First-principles data

r2SCANh gives La8PdTa6TeO32 (P1, #1) a net magnetic moment of 0.00 μB per atom.
In experiments on GaAs (F-43m), the surface energy is 0.87 J/m² ((110) face, fracture energy, fracture experiments). DFT (r2SCAN) predicts that SC16 GaAs(111) has a surface energy of 0.65 J/m².
When InSb (F-43m) is measured, the volume is 33.85 Å³/atom (diffraction). r2SCAN+rVV10 gives InSb (P-3m1, #164) a volume of 35.0 Å³ per atom.
DFT (r2SCAN) predicts that IrGa (C2/m, #12) has a shear modulus of 90 GPa and a Young's modulus of 239 GPa.